## Hg$_2$WS$_2$ [P3m1]
r2SCAN+rVV10 results
G: 19.6 GPa
Young's modulus E: 51.5 GPa

## Sr2Ni2GeP [Pnma]
r2SCAN+rVV10 results
formation energy per atom: -0.7 eV/atom

## Ba2LaTaO6 [Fm-3m]
r2SCAN results
bulk modulus B$_0$: 136 GPa

## FePdTeO$_6$ [P312]
r2SCAN+U results
volume: 11 Å³/atom

## Pd$_3$AgZn$_2$Te$_2$ [Pmma]
r2SCAN+rVV10 results
G: 26 GPa
Young's modulus E: 73 GPa

## V$_6$GeSe [Pm-3]
PBE results
formation energy per atom: -0.3 eV/atom

## Rb$_2$CuAuI$_6$ [C2/m]
r2SCAN+rVV10 results
theoretical energy band gap: 0.6 eV

## LiCuS [Ibam]
HSEsol results
theoretical smallest valence-to-conduction band separation at the same k-point: 2.93 eV
density ρ: 3.76 g/cm3
decomposition energy ΔE$_d$ (compound minus competing phases): 29 meV per atom

## TlSeO$_3$F [P-1]
r2SCAN+rVV10 results
density ρ: 5.75 g/cm3
decomposition energy ΔE$_d$ (compound minus competing phases): 66 meV per atom
atomization energy per atom: 3.47 eV/atom

## LiInS$_2$ [Pm]
r2SCAN results
net spin moment: 0.0 Bohr magnetons per atom

## La2GaPS6 [Pc]
r2SCAN results
volume: 24 Å³/atom

## Y6RuI10 [P-1]
r2SCAN+rVV10 results
net spin moment: 0.0 Bohr magnetons per atom

## NaLi$_2$NbO$_4$ [P2$_1$/m]
r2SCAN results
theoretical smallest valence-to-conduction band separation at the same k-point: 5.33 eV

## Tl2HgTe4 [I-42d]
r2SCAN+rVV10 results
density ρ: 6.89 g/cm3
decomposition energy ΔE$_d$ (compound minus competing phases): 130 meV per atom
atomization energy per atom: 2.29 eV/atom

## Ru(CN)$_2$ [P-31m]
r2SCAN results
net spin moment: 0.0 Bohr magnetons per atom

## AcCuS$_2$ [P2$_1$/c]
HSE06 results
theoretical energy band gap: 2.5 eV

## CaMg$_3$SiN$_4$ [I4$_1$/a]
r2SCAN results
net spin moment: 0.0 Bohr magnetons per atom

## GeAsH [P3m1]
r2SCAN+rVV10 results
theoretical smallest valence-to-conduction band separation at the same k-point: 2.07 eV

## Sc$_2$MnFe$_3$ [P6$_3$/mmc]
r2SCAN results
density ρ: 5.78 g/cm3
decomposition energy ΔE$_d$ (compound minus competing phases): 73 meV per atom
atomization energy per atom: 4.30 eV/atom
DOS at the Fermi level: 0.78 per eV per atom

## Sm3Y2CuBi3 [P63/mcm]
the Hubbard-I limit (on PBEsol, with multiplets scaled to measurement) results
4f electron-addition energy relative to the Fermi level: 0.60 eV
Ln valence from DFT+Hubbard-I: 3

## Li$_2$ClF [R-3m]
r2SCAN results
density ρ: 2.30 g/cm3
decomposition energy ΔE$_d$ (compound minus competing phases): 142 meV per atom
atomization energy per atom: 3.81 eV/atom

## BeB2O3F2 [R3]
r2SCAN results
theoretical energy band gap: 8.6 eV

## SrCu$_2$ThS$_4$ [Pc]
r2SCAN results
net spin moment: 0.0 Bohr magnetons per atom

## Lu$_2$Cr$_4$Al$_3$C$_3$ [C2/m]
r2SCAN results
volume: 13 Å³/atom

## KMn3O6 [Cmcm]
r2SCAN+U results
largest local moment: 3.37 Bohr magnetons
saturation magnetization: 0.00 T
energy advantage of parallel spin alignment over the best alternative arrangement: -9 meV per magnetic atom

## CaCo$_2$NiB$_2$ [Cmmm], no spin
r2SCAN results
density ρ: 6.18 g/cm3
atomization energy per atom: 5.02 eV/atom
DOS at the Fermi level: 0.59 per eV per atom

## ZrSe [P6$_3$/mmc]
HSE06 results
theoretical energy band gap: 0.0 eV

## Zr$_3$B$_4$ [Immm]
r2SCAN results
volume: 12 Å³/atom

## Ca2CuO2Br2 [I4/mmm]
r2SCAN linear response results
energy width of the spin-wave dispersion from a linear-response (LR) calculation: 527 meV
paramagnetic Curie temperature θ$_p$ from linear-response theory: -278 K
magnon velocity from linear response: 169.5 km/s
molecular-field Néel point from a linear-response calculation: 461 K

## RbMn$_2$CrO$_6$ [C2/m]
r2SCAN results
volume: 12 Å³/atom

## K3CuO3 [P63/m]
r2SCAN results
density ρ: 2.75 g/cm3
decomposition energy ΔE$_d$ (compound minus competing phases): 31 meV per atom
atomization energy per atom: 3.31 eV/atom

## BeH$_2$ [I-42d]
HSE06 results
theoretical energy band gap: 5.9 eV